[r2SCAN+rVV10] Pm2LiRbSe4 (space group Cmcm, no. 63): volume = 28.1 Å³/atom
[r2SCAN] GaZnCu2S4 (space group I-42m, no. 121): volume = 18.5 Å³/atom
[r2SCAN] Y4Ru3Pt (space group Pmmm): volume = 19.9 Å³/atom
[r2SCAN] RhNi3Zr4 (space group Pmm2, no. 25): volume = 17.0 Å³/atom
[r2SCAN] Al2AgY (space group R-3m, no. 166): volume = 19.5 Å³/atom
[r2SCAN+rVV10] BiGa (space group C2/m, no. 12): volume = 26.4 Å³/atom
[r2SCAN+U] VInO2 (space group C2/m, no. 12): volume = 13.0 Å³/atom
[r2SCAN] In13Pd6Yb2 (space group C2/m, no. 12): volume = 20.8 Å³/atom; vs expt.: volume = 20.59 Å³/atom (diffraction)
[r2SCAN] Al3InY3 (space group C2/m, no. 12): volume = 24.5 Å³/atom
[r2SCAN] Pt2NiGe (space group Fmmm): volume = 13.9 Å³/atom
[r2SCAN+U] V3Na5F14 (space group Cccm, no. 66): volume = 12.5 Å³/atom
[r2SCAN] Sn4CuPt3Y2 (space group P-4m2, no. 115): volume = 21.4 Å³/atom